Simulation summary

Task: estimate the MACE-MPA-0 (machine-learned potential) result for ordered Sc0.25Ga0.25Al0.5N in No. 156.
Answer: shear modulus (Hill average) 67.76 GPa, Young's modulus (Hill average) 178.7 GPa, elastic constant C11 296.5 GPa, elastic constant C12 112.8 GPa, elastic constant C13 99.16 GPa and elastic constant C33 265.1 GPa

Q: What does PET-MAD-S 1.6 (machine-learned potential) give for Ta5Pt in Cmmm?
A: The bulk modulus is 168 GPa.

Task: estimate the r2SCAN meta-GGA result for ordered Cd0.25Hg0.75Te0.5Se0.5 in No. 5.
Answer: formation energy -0.33 eV per atom

Task: estimate the Stillinger-Weber (force field) result for Zn3Hg3Se5Te in P3m1.
Answer: lowest optical phonon at the zone centre (negative if imaginary) 23.39 cm⁻¹

Task: estimate the r2SCAN meta-GGA result for In2CF2 in P-3m1.
Answer: lattice constant a 3.582 Å, lattice constant c 5.896 Å, density 7.088 g/cm³ and mean distance to the nearest neighbour 2.356 Å

Q: What does r2SCAN meta-GGA give for CuIn2PSe2 in No. 119 (under an applied pressure of 2 GPa) (remark: without LO-TO splitting)?
A: The highest zone-center phonon is 326 cm⁻¹.

Task: estimate the DFT-LDA result for Zr6Si2P in No. 189 (remark: doubtful: it includes the strain energy of another functional's geometry).
Answer: formation energy -0.93 eV per atom

Q: What does r2SCAN meta-GGA give for LaRhH6 in R-3m?
A: The formation energy is -0.54 eV per atom.

Task: estimate the rVV10 result for Sn2TeSe5S in No. 8.
Answer: volume 27.1 Å³ per atom

Q: What does WC give for Heusler FeCo2Ge ([110] axis strained uniaxially by +1.2%)?
A: The density of states within about 0.2 eV of the Fermi level is 1.145 states/eV per atom, the mean Fermi velocity is 2.084 10⁵ m/s, the spin polarisation near the Fermi level is -66.33 % and the largest spin moment on one atom is 2.812 μB.

Q: What does DFT (PBEsol) give for Hf2AuB2 in Cmmm?
A: The bulk modulus is 189 GPa.

Q: What does HSEsol give for Cs2NaZnF6 in No. 225 (under an applied pressure of 16 GPa) (remark: without LO-TO splitting)?
A: The highest zone-center phonon is 508 cm⁻¹.

Q: What does DFT (PBEsol) give for delafossite CuAlO2 in No. 166 (biaxial ε_∥ = +1%, (10-10) plane)?
A: The volume is 10.1 Å³ per atom.
As measured, unstrained CuAlO2 (R-3m) has a volume of 10.04 Å³/atom (diffraction).

Q: What does DFT-LDA give for CaRhZn5 in No. 123?
A: The formation energy is -0.15 eV per atom.

Q: What does MACE-MPA-0 (machine-learned potential) give for ordered Cs0.75Rb0.25PbBr3 in No. 6?
A: The shear modulus (Hill average) is 5.36 GPa, the Young's modulus (Hill average) is 13.91 GPa, the highest zone-centre vibration of the computed cell is 157.2 cm⁻¹, the energy of mixing from CsPbBr3 and RbPbBr3 in the Pnma structure is 0.276 meV/atom, the Poisson's ratio (Hill average) is 0.298 and the longitudinal speed of sound in a polycrystal is 1.992 km/s.

Q: What does DFT (PBEsol) give for SrRuCuSi2 in No. 119?
A: The formation energy is -0.46 eV per atom.

Task: estimate the DFT (PBEsol) result for ZnN6 in No. 5 ([100] axis strained uniaxially by +2%).
Answer: energy relative to the unstrained cell 0.365 meV/atom and uniaxial stress, positive in tension 0.429 GPa

Q: What does vdW-DF3-opt2 give for Ba3Zn2Sb4 in No. 12?
A: The formation energy is -0.79 eV per atom.

Q: What does PBEsol0 give for ordered MgAu2Se1.5S2.5 in No. 1?
A: The volume is 19.7 Å³ per atom.

Q: What does r2SCAN meta-GGA give for MgTe in No. 216 ([001] axis strained uniaxially by -2.4%)?
A: The energy relative to the unstrained cell is 1.246 meV/atom and the uniaxial stress, positive in tension is -0.500 GPa.

Task: estimate the BEEF-vdW result for ordered Na0.5Li1.5BF5 in No. 12 (biaxial ε_∥ = +0.5%, (001) plane).
Answer: volume 11.5 Å³ per atom

Q: What does r2SCAN meta-GGA give for Al7N2P5 in No. 160 (remark: doubtful)?
A: The lattice constant c is 63.24 Å.

Task: estimate the r2SCAN meta-GGA result for VPdGa2 in No. 123.
Answer: calculated band gap 0.00 eV

Q: What does DFT-LDA give for MgAu5As in No. 123 (remark: doubtful: it includes the strain energy of another functional's geometry)?
A: The formation energy is -0.14 eV per atom.